rhombohedral NiCu₄Al₂ (space group R3m) was studied in DFT-PBE, where its V/N equals 12.7 Å³ per atom.
Within DFT-HSE06, a two-dimensional (2D) nanosheet of HfS₂ is found to have a theoretical energy band gap of 2.15 eV.
Within r2SCAN+D3(BJ), triclinic In₄SeS₃ (space group P1) (+1.5% biaxial strain in the (001) plane) is found to have a theoretical energy band gap of 1.67 eV.
orthorhombic HfSnSe₄ (space group Cmmm) was studied in DFT-PBE, where its formation energy from the elements equals -0.66 eV atom⁻¹.
Ga6N5As (space group R32) was studied in DFT-r2SCAN, where its theoretical minimum vertical band gap equals 0.459 eV.
tetragonal Sr₂PbSnO₆ (space group P4/mmm) was studied in DFT (LDA) (remark: without LO-TO splitting), where its highest Γ-point phonon frequency equals 751 1/cm.
Experiment gives SiO2 (P3221) a band gap of 9.0 eV (quartz, approximate). alpha-quartz SiO₂ (space group P3₂21) was studied in GW (G₀W₀@PBE), where its theoretical energy band gap equals 8.85 eV.
Experiment gives Pt3Fe (Pm-3m) a volume of 14.42 Å³/atom (diffraction). Within DFT-PBEsol, Pt3Fe (space group C2/m) (remark: not the ground state) is found to have a V/N of 14.3 Å³ per atom.
tetragonal Cd₇Sb (space group P4/mmm) was studied in DFT-PBEsol (remark: without LO-TO splitting), where its highest Γ-point phonon frequency equals 119 1/cm.
In the lab, GaP (cubic, F-43m) shows a formation enthalpy of -102.5 kJ/mol (298 K). hexagonal GaP (space group P6₃/mmc) was studied in DFT-PBEsol, where its formation energy from the elements equals -0.02 eV atom⁻¹.
ZrSnS4 (space group P2/m) was studied in rVV10, where its formation energy from the elements equals -1.04 eV atom⁻¹.
NiCu (space group Pmmn) (+1.5% biaxial strain in the (001) plane) was studied in DFT-PBE, where its total magnetic moment per atom equals 0.14 μB/atom.
AuAg2Sn (space group Fm-3m) was studied in DFT-PBE, where its formation energy from the elements equals 0.00 eV atom⁻¹.
In experiments on unstrained AgCl (Fm-3m), the volume is 21.33 Å³/atom (diffraction). Within DFT (LDA), B1 AgCl (-1% biaxial strain in the (001) plane) is found to have a V/N of 19.1 Å³ per atom.
Within DFT-r2SCAN, cubic GeC₇ (space group P-43m) (+1% biaxial strain in the (001) plane) is found to have a theoretical energy band gap of 2.36 eV.
Within revPBE, tetragonal InGa₆AlN₈ (space group P-42m) is found to have a theoretical minimum vertical band gap of 1.549 eV.